{"formula": "Ba₃CaGe₂O₈", "sg": "P-3m1, No. 164", "case": "hydrogen on the oxygen site (2-fold site), substituted fraction x = 1/16", "xc": "HSE06", "computed largest eigenvalue gap in the neighborhood of the Fermi level [eV]": 3.927, "computed gap between the highest occupied and lowest unoccupied levels [eV]": 1.566, "total spin moment ms of the cell [μ_B]": 1, "max. atomic spin moment ms [μ_B]": 0.245}
{"formula": "Sr4Cu2O4BrClI2", "sg": "Amm2", "xc": "PBEsol", "atomic volume [Å³ per atom]": 20.7}
{"formula": "MnCo4Al5", "sg": "P4/mmm", "case": "(110) surface, 6.0 Å film", "xc": "optPBE-vdW", "DOS near EF (about ±0.2 eV) [states/eV per atom]": 0.769, "spin polarization around the Fermi energy [%]": -10.10, "max. atomic spin moment ms [μ_B]": 2.896}
{"formula": "Cd₅OS₄(100) surface", "sg": "I-4m2, No. 119", "case": "film thickness 4.1 Å", "xc": "HISS", "remark": "doubtful: the cells may differ in a second way, such as a distortion that only some of them made, so their differences needn't come from the stated change", "computed energy gap [eV]": 2.95}
{"formula": "Pb₅S₃Se₂", "sg": "Fmmm, No. 69", "case": "tellurium on the sulfur site (site 1 of 2), substituted fraction x = 1/9", "xc": "DSH+SOC", "computed largest eigenvalue gap in the neighborhood of the Fermi level [eV]": 0.208, "computed gap between the highest occupied and lowest unoccupied levels [eV]": 0.208}
{"formula": "ZnO(001) surface", "sg": "Pnma, No. 62", "case": "film thickness 13.0 Å", "xc": "HSEsol", "E_vac − E_CBM [eV]": 3.81, "experiment": "ZnO (P63mc): electron affinity 4.42 eV (photoemission ionisation energy minus band gap)"}
{"formula": "BaSrSbI", "sg": "R3m, No. 160", "xc": "HSE06", "computed direct band gap [eV]": 1.913}
{"formula": "NbMoS2Se2", "case": "sheet", "xc": "PBEsol", "DOS near EF (about ±0.4 eV) [states/eV per atom]": 0.564}
{"formula": "Ta₂W₂MoS₁₀", "sg": "Cm, No. 8", "xc": "r2SCAN+SOC", "remark": "doubtful: it includes the strain energy of another functional's geometry", "enthalpy of formation [eV per atom]": -1.05}
{"formula": "BaZrPd₂Sb₂(11-20) surface", "sg": "P-3m1, No. 164", "case": "film thickness 4.6 Å", "xc": "HSE06", "E_vac − E_CBM [eV]": 3.50}
{"formula": "RbCrCl3", "sg": "P-1", "xc": "HSE06", "remark": "not the ground state", "computed largest eigenvalue gap in the neighborhood of the Fermi level [eV]": 3.266, "computed gap between the highest occupied and lowest unoccupied levels [eV]": 3.266, "max. atomic spin moment ms [μ_B]": 3.606}
{"formula": "cubic BaZrO3", "sg": "Pm-3m", "case": "Cr substituting for Zr, 12.5% Cr", "xc": "PBEsol", "total spin moment ms of the cell [μ_B]": 2, "max. atomic spin moment ms [μ_B]": 1.746}
{"formula": "HfZrN₂(11-20) surface", "sg": "P-6m2, No. 187", "case": "film thickness 9.4 Å", "xc": "MACE-MPA-0 (machine-learned potential)", "γ_surf [J m⁻²]": 2.17}
{"formula": "InB₄N₄P", "sg": "R3m, No. 160", "xc": "PBEsol", "enthalpy of formation [eV per atom]": -0.25}
{"formula": "alpha-GaBr₂(001) surface", "case": "film thickness 15.0 Å", "xc": "SOGGA", "remark": "doubtful: it includes the strain energy of another functional's geometry", "γ_surf [J m⁻²]": 0.03}
{"formula": "CaLaCo₄As₄(101) surface", "sg": "P4/mmm, No. 123", "case": "film thickness 14.8 Å", "xc": "LDA", "workfunction [eV]": 4.62}